[HSE06+D3] LuCoC2 [Amm2]: lattice constant a = 3.354 Å, lattice constant b = 4.393 Å, lattice constant c = 5.927 Å [observed: a = 3.421, b = 4.488, c = 5.989 Å (295 K, powder X-ray diffraction, on the paper's own axes)]
[GGA-PBE] EuF3 [Pnma]: lattice constant a = 6.682 Å, lattice constant b = 7.110 Å, lattice constant c = 4.453 Å [observed: a = 6.623, b = 7.018, c = 4.396 Å (293 K, X-ray diffraction, on the paper's own axes)]